Calculated properties

r2SCAN gives tetragonal K₂BiO₃F (I4mm, no. 107) (same cell size and shape as K₂NbO₃F) a calculated min. direct gap of 1.132 eV.
LDA predicts that monoclinic ordered Sn₀.₅Ge₀.₂₅Si₀.₂₅O₂ (C2/m, no. 12) has a calculated min. direct gap of 1.730 eV.
MS0 gives tetragonal CuBO₂ (I4̄2d, no. 122) a calculated min. direct gap of 1.068 eV.
HSE06 predicts that InAl3Ga2N6 (Cm) (-1.5% biaxial strain in the (001) plane) has a calculated min. direct gap of 3.845 eV.
HSE06 predicts that cubic ordered Mg₀.₇₅Zn₀.₂₅O (Pm3̄m, no. 221) (uniaxial strain ∥ [111]: -4.5%) has a calculated min. direct gap of 5.256 eV.
LC-ωPBE gives rhombohedral ordered SrS₀.₅Se₀.₅ (R3m, no. 160) a calculated min. direct gap of 8.481 eV.
HSE06 predicts that tetragonal InAl₂N₃ (I4̄m2, no. 119) (at 5 GPa) has a calculated min. direct gap of 3.105 eV.
DD-r²SCANH predicts that FrRbTiCl6 (F-43m) has a calculated min. direct gap of 5.281 eV.
LC-ωPBE gives cubic BaSrGe (F4̄3m, no. 216) (same cell size and shape as BaSrSi) (remark: doubtful) a calculated min. direct gap of 4.552 eV.
HSE06 predicts that rhombohedral CsTlO₂ (R3̄m, no. 166) (biaxial ε_∥ = -2.25%, (0001) plane) has a calculated min. direct gap of 2.465 eV.
HSE06 predicts that tetragonal Al₂GeS (I4̄2d, no. 122) (biaxial ε_∥ = -1.5%, (110) plane) has a calculated min. direct gap of 2.007 eV, a total energy per atom referenced to zero strain of 4.588 meV per atom and an average in-plane stress (tensile positive) of -2.257 GPa.
HSE06@PBE predicts that rock-salt cesium fluoride (Fm3̄m, no. 225) (uniaxial strain ∥ [001]: +0.8%) has a calculated min. direct gap of 7.714 eV.
HSE06 gives tetragonal CdZn₂S₃ (I4̄m2, no. 119) a calculated min. direct gap of 2.778 eV.
MGGAC predicts that Sn2Pb2S2TeSe (Pm) (+1.2% uniaxial strain along [100]) has a calculated min. direct gap of 1.194 eV.
B3LYP gives MgAl2GeN4 (I-42m) a calculated min. direct gap of 5.231 eV.
DSH gives orthorhombic Sc₄GaAlN₆ (Amm2, no. 38) a calculated min. direct gap of 1.979 eV.
M11 gives niobium iron antimonide half-Heusler (biaxial ε_∥ = -3%, (001) plane) a calculated min. direct gap of 6.953 eV.
HSE06 predicts that Ba3In3Ge2SbO14 (P321) has a calculated min. direct gap of 4.365 eV.
DSH predicts that cubic Li₉NS₃ (Pm3̄m, no. 221) has a calculated min. direct gap of 4.319 eV.
HSE06 predicts that hexagonal KGeP (P6₃mc, no. 186) has a calculated min. direct gap of 1.571 eV.
HSE06 gives ScInZnSe3 (Cmcm) (-1% biaxial strain in the (010) plane) a calculated min. direct gap of 2.079 eV, a total energy per atom referenced to zero strain of 1.368 meV per atom and an average in-plane stress (tensile positive) of -0.880 GPa.
HSE06+D3(BJ) predicts that monoclinic As₃PSe₆ (Pm, no. 6) (same cell size and shape as As₃PTe₆) has a calculated min. direct gap of 0.520 eV.
SOGGA11-X predicts that trigonal SrZn₂P₂ (P3̄m1, no. 164) has a calculated min. direct gap of 3.430 eV. When SrZn2P2 (P-3m1) is measured, the smallest direct gap is 1.89 eV (powder, diffuse reflectance).
TM gives monoclinic PbNb₂O₆ (lead metaniobate) (C2/m, no. 12) (biaxial ε_∥ = +1.5%, (001) plane) a calculated min. direct gap of 2.982 eV.
LDA gives tetragonal ordered Mg₀.₂₅Cd₀.₅Hg₀.₂₅Se (I4̄2m, no. 121) (biaxial ε_∥ = +1.2%, (001) plane) a calculated min. direct gap of 0.400 eV.
GW (G0W0 from HSE06) gives cubic ordered Hg₀.₂₅Zn₀.₇₅S (P4̄3m, no. 215) a calculated min. direct gap of 2.668 eV.
QSGW predicts that rhombohedral SrTeO₄ (strontium tellurate) (R3̄m, no. 166) has a calculated min. direct gap of 3.685 eV.
DD-r²SCANH predicts that hexagonal AuCuGa₂O₄ (P6̄m2, no. 187) has a calculated min. direct gap of 3.587 eV.
TPSSh predicts that scheelite-type LuVO4 (I41/a) has a calculated min. direct gap of 3.571 eV. As measured, LuVO4 (I41/amd) has a band gap of 3.79 eV (normal-incidence reflectance maximum).
evGW0@r²SCAN gives orthorhombic ordered Na₂AuP₀.₅Sb₀.₅ (Amm2, no. 38) a calculated min. direct gap of 0.686 eV.
HSE06 predicts that rhombohedral CdSe (cadmium selenide) (R3m, no. 160) has a calculated min. direct gap of 1.540 eV. In the lab, CdSe (hexagonal, P63mc) shows a band gap of 1.74 eV.
GW (G0W0 from HSE06) gives trigonal CsZnBiF₆ (P312, no. 149) (biaxial ε_∥ = -1%, (101̄0) plane) a calculated min. direct gap of 8.171 eV.